Simulation summary

Compound	Space group	System	Theory	Remark	Formation energy per atom [eV/atom]	observed
cubic Pt3Au	No. 221	-	HSE06 hybrid DFT	doubtful: it includes the strain energy of another functional's geometry	0.0	-
ReTe2	P63/mmc	-	HSE06 hybrid DFT	doubtful: it includes the strain energy of another functional's geometry	0.1	-
Nb2Co2Ga	P4/mbm	-	r2SCAN meta-GGA	-	-0.2	-
tetragonal MnCo2Sn	No. 123	-	vdW-DF2	-	0.1	MnCo2Sn (Fm-3m): formation enthalpy -62.5 kJ/mol (give or take 0.029, at 298 K, by direct synthesis calorimetry)
orthorhombic Zr2Ti2Ag	No. 67	m/n superlattice, m = 2, n = 2	r2SCAN meta-GGA	-	0.0	-
orthorhombic Rb2CuP	No. 63	-	r2SCAN meta-GGA	-	-0.4	-
hexagonal YPt2Pb	No. 194	-	SCAN	doubtful: it includes the strain energy of another functional's geometry	-0.9	-
tetragonal BaAg2SbAs	No. 123	m/n superlattice, m = 2, n = 2	DFT (PBEsol)	-	-0.5	-
orthorhombic Mo2AsP	No. 25	m/n superlattice, m = 2, n = 2	MACE-MPA-0 (machine-learned potential)	-	-0.4	-
monoclinic HfTiTe4	No. 10	-	r2SCAN-L	doubtful: it includes the strain energy of another functional's geometry	-0.9	-
rhombohedral HgCdSTe	No. 160	-	r2SCAN meta-GGA	-	-0.4	-
tetragonal Zr2Nb2AlGa	No. 99	m/n superlattice, m = 1, n = 1	DFT-LDA	doubtful: it includes the strain energy of another functional's geometry	-0.4	-
cubic PtGeTe	No. 198	-	DFT-LDA	doubtful: it includes the strain energy of another functional's geometry	-0.5	-
orthorhombic TaNbMn2Fe2	No. 44	m/n superlattice, m = 1, n = 1	DFT (PBEsol)	-	-0.2	-
monoclinic Sr2CeZrN4	No. 13	m/n superlattice, m = 2, n = 2	SCAN+rVV10	doubtful: it includes the strain energy of another functional's geometry	-1.6	-
chalcopyrite-type zinc tin antimonide	-	-	r2SCAN meta-GGA	-	-0.1	-
cubic CdAlPd2	No. 225	-	DFT (PBEsol)	-	-0.6	-
triclinic BaSrSb4	No. 2	m/n superlattice, m = 2, n = 2	DFT-LDA	doubtful: it includes the strain energy of another functional's geometry	-0.8	-
Pd2CuNiIn4Bi2	P3m1	1 + 1 superlattice	mBEEF	doubtful: it includes the strain energy of another functional's geometry	-0.2	-
tetragonal CrFeNi8	No. 83	m/n superlattice, m = 1, n = 1	SCAN	doubtful: it includes the strain energy of another functional's geometry	0.0	-
orthorhombic BaSrFe2Co2P4	No. 21	m/n superlattice, m = 1, n = 1	DFT-LDA	doubtful: it includes the strain energy of another functional's geometry	-1.0	-
TiFeIrAl	F-43m	-	WC	doubtful: it includes the strain energy of another functional's geometry	-0.8	-
trigonal ScInTe2	No. 164	m/n superlattice, m = 1, n = 1	DFT-LDA	doubtful: it includes the strain energy of another functional's geometry	-0.8	-
tetragonal YScAu2Cd2	No. 99	m/n superlattice, m = 2, n = 2	PET-OMat-S (machine-learned potential)	-	-0.5	-
orthorhombic FeNiCo6Al4	No. 47	m/n superlattice, m = 2, n = 2	DFT (PBEsol)	-	-0.4	-
cubic Mo3Cd	No. 223	-	DFT (PBEsol)	-	0.3	-
orthorhombic Hf2ZrScNb4	No. 35	m/n superlattice, m = 1, n = 1	PET-OMat-S (machine-learned potential)	-	0.1	-
orthorhombic Nb3V3Ru2	No. 38	m/n superlattice, m = 1, n = 1	r2SCAN meta-GGA	-	-0.2	-
tetragonal CaPd2GeSi	No. 129	-	r2SCAN meta-GGA	-	-0.7	-
hexagonal Ir2GaSn	No. 187	-	vdW-DF-cx	doubtful: it includes the strain energy of another functional's geometry	-0.1	-
HfVTe4	P-3m1	1 + 1 superlattice	SCAN+rVV10	-	-0.6	-
SrPtSn2Ge	I4mm	-	PET-OMAD-S (machine-learned potential)	-	-0.7	-